compound	space group	system	method	remark	total magnetic moment per atom [μB per atom]	expt.
(010) PtNi2 surface	Cmcm	11.0 Å film	r2SCAN+rVV10	-	0.7	-
(100) perovskite samarium scandate surface	-	8.6 Å film	HLE16	-	1.0	-
(100) Mg3MnO4 surface	I4/mmm	6.4 Å film	HSE12	not the ground state	0.6	-
Pd8Ni3Pt	P1	-	HSE06	-	0.5	-
Fe3B (triiron boride)	Pnma	-	GAM	-	1.7	-
(110) NbV4Fe5 surface	P4/mmm	4.0 Å film	WC	doubtful	0.1	-
Fe5Si	P4/mmm	-	mBEEF	-	2.0	-
NbRhCoGa	F-43m	-	HSE06	-	0.5	-
(111) RhNi3 surface	Pm-3m	6.2 Å film	HSEsol	-	1.0	-
Ti4Co5Cu	P4/mmm	(101) surface, 8.7 Å film	PBEsol	-	0.2	-
Mn4CoAl5	P4/mmm	(110) surface, 3.9 Å film	r2SCAN	-	1.6	-
SrIrNiZn	-	(11-20) slab, about 8 Å thick, with Ru for the outermost Ir	PBEsol	-	0.1	-
Pd2Ni6N	-	(111) slab, about 8 Å thick (on the ordered crystal's own axes), with Cu for the outermost Ni	LDA	-	0.0	-
La2Ni3MnSi4	P-4m2	-	LDA	-	0.2	-
RuCoPbO6	P312	-	PBEsol	-	0.1	-
(111) L12 USn3 surface	-	7.9 Å film	r2SCAN+SOC	not the ground state; doubtful	0.6	-
RuNi4Pd	P4/mmm	-	PBEsol	doubtful	0.2	-
rutile molybdenum dioxide	P4_2/mnm	-	PBEsol	-	0.6	-
(110) Ti3FeIr2 surface	P4/mmm	4.1 Å film	r2SCAN+rVV10	-	0.3	-
(101) Ti4CoPd surface	P4/mmm	11.4 Å film	r2SCAN	-	0.2	-
Cr2TeO6	-	(001) slab, about 9 Å thick	LDA	-	0.4	-
KNaPuCl6	Cm	-	TASK	-	0.4	-
CrB-type manganese monoboride	-	-	PBEsol+SOC	-	0.9	saturation moment per atom = 0.77 μB (10 K, vibrating-sample magnetometry)
GdP5	P2_1/m	-	r2SCAN	-	1.2	-